As measured, unstrained WS2 (P63/mmc) has a smallest direct gap of 2.0 eV (300 K, A exciton transition energy, exciton binding not added). We ran DFT (LDA) on WS2 in P63/mmc (+2% biaxial strain in the (0001) plane) and found that its computed lowest direct bandgap is 1.557 eV.
We ran TPSS on ScAlIn₂O₆ in R3 (under biaxial strain of +1.2% in the (101̄0) plane) and found that its computed lowest direct bandgap is 2.629 eV.
We ran GW (G0W0@PBE) on Cd₂ZnTe₃ in P3m1 and found that its computed lowest direct bandgap is 1.145 eV.
When ordered Cd₀.₅Zn₀.₅O in P4̄m2 (under biaxial strain of +1% in the (100) plane, other dimensions fixed) is calculated with DFT (r2SCAN), the computed lowest direct bandgap is 0.352 eV.
When CaCdBr₄ in P2/m (-3% uniaxial strain parallel to [001]) is calculated with HSE06@PBE, the computed lowest direct bandgap is 4.166 eV.
When CsH₂SbO₄ in P2₁ (under biaxial strain of -2.25% in the (001) plane, other dimensions fixed) is calculated with revPBE, the computed lowest direct bandgap is 2.822 eV.
When ordered Ge₀.₅₆₂₅Si₀.₄₃₇₅ in Pm (under biaxial strain of +1.2% in the (100) plane) is calculated with HSE06@PBE, the computed lowest direct bandgap is 0.670 eV.
When GeO2 (rutile, P42/mnm) is measured, the band gap is 4.68 eV (10 K, optical absorption). We ran DFT (LDA) on alpha-cristobalite GeO₂ in P4₁2₁2 and found that its computed lowest direct bandgap is 3.024 eV.
Experiment gives ZnMn2O4 (I41/amd) a band gap of 1.7 eV (spinel, p-type). When ZnMn2O4 in I41/amd is calculated with DFT-PBEsol, the computed lowest direct bandgap is 0.642 eV.
When ordered ZnS₀.₅Se₀.₅ in P4̄m2 is calculated with GW (G0W0@PBE), the computed lowest direct bandgap is 2.533 eV.
In experiments on GaP0.5As0.5 (alloy, F-43m), the smallest direct gap is 2.04 eV (polycrystal, 1e+17 carriers per cm³, 300 K, electroreflectance). When ordered GaP₀.₅As₀.₅ in Cm (+1.5% uniaxial strain parallel to [100]) is calculated with HSE06@PBE, the computed lowest direct bandgap is 1.731 eV.
We ran hybrid DFT (HSE06) on normal spinel Zn₂SnO₄ in Fd3̄m and found that its computed lowest direct bandgap is 2.122 eV.
We ran DFT-PBE on LuSH in P4/nmm (lattice parameters set to LaSH values) and found that its computed lowest direct bandgap is 1.135 eV.
We ran HSE06@PBE on orthorhombic ZnSnN₂ in Pna2₁ and found that its computed lowest direct bandgap is 1.326 eV.
We ran LDA (VWN) on KScO₂ in R3̄m (under biaxial strain of -0.8% in the (0001) plane) and found that its computed lowest direct bandgap is 4.003 eV.
When ordered Sn₀.₅Si₀.₅C in P6₃mc (under biaxial strain of -2.4% in the (0001) plane) is calculated with HSE06@PBE, the computed lowest direct bandgap is 2.951 eV.
When cubic perovskite MgSnO₃ is calculated with GW (G0W0@PBE), the computed lowest direct bandgap is 3.423 eV.
When Pb₃CdSe₄ in C2/m (under biaxial strain of +1.5% in the (100) plane) is calculated with PBE0@PBE, the computed lowest direct bandgap is 1.977 eV.
We ran GW (G0W0@PBE) on ordered ScGa₀.₅Al₀.₅O₃ in R3 and found that its computed lowest direct bandgap is 6.965 eV.
We ran HSE06@PBE on Ge₃Hf₃N₈ in Imm2 and found that its computed lowest direct bandgap is 2.028 eV.
We ran HSE06@PBE on ordered Cd₀.₅Zn₀.₅Te in P3m1 and found that its computed lowest direct bandgap is 1.604 eV.
We ran GW (G0W0@PBE) on rock-salt CaTe in Fm-3m (-1% uniaxial strain along [001]) and found that its computed lowest direct bandgap is 3.905 eV.
Measurements on LiNbO3 (R3c) find a smallest direct gap of 4.3 eV (single crystal, 298 K, direct transition). When paraelectric LiNbO3 in R-3c is calculated with HSE06@PBE, the computed lowest direct bandgap is 4.687 eV.
When Mg4HfTiO8 in P2221 (+0.8% biaxial strain in the (001) plane) is calculated with DFT-PBEsol, the computed lowest direct bandgap is 3.633 eV.